Calculated properties

[MACE-MPA-0 (machine-learned potential)] Sc3YIn2Ga3P9 (P31m, No. 157): atomic volume = 19.1 Å^3/atom
[PBEsol] CdZn5S6 (P3m1, No. 156), at 0.5 GPa: atomic volume = 19.9 Å^3/atom
[PET-OMat-S (machine-learned potential)] GdRu4Ga8 (I4/mmm, No. 139), -1.5% biaxial strain in the (001) plane: atomic volume = 16.0 Å^3/atom
[PBEsol] cotunnite (lead chloride): atomic volume = 25.6 Å^3/atom [experiment: volume 25.91 Å³/atom (diffraction)]
[RPBE] Cu2In2SnSb (P-4m2, No. 115): atomic volume = 23.9 Å^3/atom
[PBEsol] AgO2 (P42/mnm, No. 136): atomic volume = 13.9 Å^3/atom
[PBEsol] simple cubic tin: atomic volume = 27.8 Å^3/atom [experiment: Sn (I41/amd): volume 27.06 Å³/atom (298 K, diffraction)]
[PET-MAD-S 1.6 (machine-learned potential)] NbNi9Al2 (P4/mmm, No. 123), +0.75% uniaxial strain along [100]: atomic volume = 11.3 Å^3/atom
[PBE+D3(BJ)] antimonselite (antimony selenide): atomic volume = 26.3 Å^3/atom [experiment: volume 27.09 Å³/atom (diffraction)]
[rev-vdW-DF2] B2NP (P-6m2, No. 187): atomic volume = 12.3 Å^3/atom
[PBEsol+D3] ordered Mg0.25Zn0.75O (P3m1, No. 156), +0.8% biaxial strain in the (0001) plane: atomic volume = 11.8 Å^3/atom
[SevenNet-l3i5+D3(BJ) (machine-learned potential)] ordered Sc0.8In0.2N (I4/mmm, No. 139): atomic volume = 11.5 Å^3/atom